Calculated properties

We ran r2SCAN on the Pd_{Pt} defect (site 4 of 5) in Pt5Cu3 in P1 (1 out of 15) and found that its electronic DOS in a window of about ±0.4 eV centered on the Fermi energy is 0.822 states/eV per atom.
When the (110) surface of Co2Ge3O8 in C2/m (14.7 Å film) is calculated with HSE12s, the magnetization M is 0.5 μ_B/atom.
We ran PBEsol on the (11-20) surface of Ru2Co in P-6m2 (6.6 Å film) and found that its electronic DOS in a window of about ±0.2 eV centered on the Fermi energy is 1.470 states/eV per atom, its spin polarization near the Fermi level is -14.10 % and its maximum atom-resolved spin moment is 1.651 Bohr magnetons.
When the V_{In}^0 defect (site 2 of 2) in Mg5AgIn4 in P4/mmm (periodic cell with 40 atoms) is calculated with LDA, the electronic DOS in a window of about ±0.4 eV centered on the Fermi energy is 0.362 states/eV per atom.
When the Bi_{Mn} defect in Mg5MnS6 in C2/m (1 out of 4) is calculated with r2SCAN, the maximum atom-resolved spin moment is 4.495 Bohr magnetons.
When FePO4 in P-1 is calculated with HSE12, the calculated largest energy gap near the Fermi level is 4.936 eV, the calculated electronic gap between occupied and empty levels is 4.936 eV and the maximum atom-resolved spin moment is 4.151 Bohr magnetons. Experimentally, FePO4 (Pnma) has an ordered moment of 4.15 μB (for Fe, at 2 K, by neutron diffraction, on a powder).
We ran WC on the (101) surface plane of Ti6CBi2 in I4/mmm (19.4 Å thick film) and found that its workfunction is 3.6 eV.
We ran mBEEF on the Cu_{Ni}^0 defect in YNiCuSi2 in I-4m2 (periodic cell with 25 atoms) and found that its electronic DOS in a window of about ±0.4 eV centered on the Fermi energy is 0.339 states/eV per atom.
When the (100) surface plane of Sr2CeO4 in Pbam (15.2 Å thick film) is calculated with HSE06, the ⟨d_NN⟩ is 2.284 Å, the slab thickness d between the centres of the outermost atoms is 14.41 Å and the minimum atomic pair distance r_min is 2.060 Å.
When the (110) surface plane of zincblende BePo (10.3 Å thick film) is calculated with r2SCAN, the ionization potential (IP) is 5.0 eV.
We ran PET-OMat-S (machine-learned potential) on Cs3Rb2CuBiSb in R3m and found that its ΔH_f is -0.3 eV atom⁻¹.
We ran r2SCAN+rVV10 on Ni3Cu2Ga in Cmmm and found that its electronic DOS in a window of about ±0.2 eV centered on the Fermi energy is 0.542 states/eV per atom.